Th6Mn23-type Y6Fe23 (Fm-3m): theory against experiment

### Net moment
| source | value | notes |
|---|---|---|
| r²SCAN | 1.877 μB/atom | calculated |
| experiment | 1.3 μB | saturation moment per atom |
| experiment | 1.57 μB | saturation moment per atom, Th6Mn23 type, powder, 4.2 K, Faraday magnetometry |
| experiment | 1.49 μB | saturation moment per atom, Th6Mn23 type, bulk magnetization |

### Volume
| source | value | notes |
|---|---|---|
| r²SCAN | 15.3 Å³/atom | calculated |
| experiment | 15.35 Å³/atom | diffraction |